compound & space group & case & expt. & theory & remark & result \\
\hline
S$_{5}$TeZn$_{6}$ & Cm & +2% uniaxial strain along [100] & - & PBE & - & lattice constant a 20.87 angstrom; length of lattice vector b 3.916 angstrom; lattice parameter c 6.835 angstrom; density 4.314 g/cm³; average distance from each atom to its closest neighbor 2.386 angstrom; shortest Zn nearest-neighbour distance 2.329 angstrom \\
NiPt & R-3m & spins ferromagnetic & Ni0.5Pt0.5 (alloy, Fm-3m): saturation moment per atom 0.22 μB (average moment per atom) & PBE & - & net spin moment 0.5 μB per atom \\
D03 LaMg$_{3}$ & - & - & volume 26.29 Å³/atom (diffraction) & SCAN & - & cell volume per atom 26 Å^3/atom \\
AsGa$_{6}$ & R-3m & - & - & PBE & - & density of states N(E) averaged over approximately E$_{F}$ ± 0.4 eV 0.309 states/eV per atom; G$_{H}$ 26.81 GPa; Young's modulus (Voigt–Reuss–Hill average) 66.68 GPa; elastic tensor component C$_{11}$ 79.62 GPa; elastic tensor component C$_{12}$ 27.07 GPa; elastic tensor component C$_{13}$ 25.52 GPa \\
Al$_{2}$BGaN$_{4}$ & Pm & - & - & PET-OMAD-S (machine-learned potential) & - & cell volume per atom 9 Å^3/atom \\
tetragonal LaOCl & P4/nmm & +4.5% biaxial strain in the (100) plane & - & PBE & - & E(ε) − E(0) 24.67 meV per atom; mean in-plane stress σ$_{∥}$ (positive = tensile) 4.126 GPa \\
CsCl-type CaTl & Pm-3m & - & volume 28.47 Å³/atom (diffraction) & PBE+D3(BJ) & - & cell volume per atom 28 Å^3/atom \\
Hf$_{3}$N$_{4}$Ti & Pmm2 & -2.25% uniaxial strain along [001], other dimensions held & - & r2SCAN & - & E(ε) − E(0) 10.33 meV per atom; applied uniaxial stress (σ > 0 for tension) -13.26 GPa \\
OPb & - & two-dimensional crystal, +2% uniaxial strain along a shortest lattice vector & - & PBE & - & calculated minimum direct band gap 2.518 eV \\
YScO3 & R-3c & at 1.5 GPa & - & PBEsol & - & cell volume per atom 12 Å^3/atom \\
Ge$_{11}$Pb & P3m1 & - & - & r2SCAN & - & elastic tensor component C$_{33}$ 151.1 GPa; elastic tensor component C$_{44}$ 35.34 GPa; Poisson's ratio (Hill) 0.221; polycrystalline longitudinal sound velocity 4.608 km/s; aggregate shear-wave velocity V$_{S}$ 2.758 km/s; Debye temperature derived from elastic moduli 314.1 K \\
Mn$_{6}$ScSn$_{6}$ & P6/mmm & spins alternating (0001) planes & Mn6ScSn6 (P6/mmm): a = 5.465, c = 8.961 Å (powder X-ray diffraction) & PBEsol & - & lattice constant a 5.350 angstrom; lattice parameter c 8.767 angstrom; density 8.305 g/cm³; average distance from each atom to its closest neighbor 2.702 angstrom \\
AlMg & Fd-3m & - & - & PBEsol & doubtful & density of states N(E) averaged over approximately E$_{F}$ ± 0.2 eV 0.422 states/eV per atom \\
C$_{3}$Ge$_{5}$ & P3m1 & - & - & PBE & doubtful & lattice parameter c 12.12 angstrom \\
NiAs-type ScTe & P63/mmc & - & - & PET-OMat-S (machine-learned potential) & without LO-TO splitting & highest-frequency Γ mode without LO–TO splitting 214 cm^-1 \\
CoSi & F-43m & - & CoSi (P213): formation enthalpy -100 kJ/mol (298 K) & PBEsol & - & E$_{form}$ 0.4 eV atom⁻¹ \\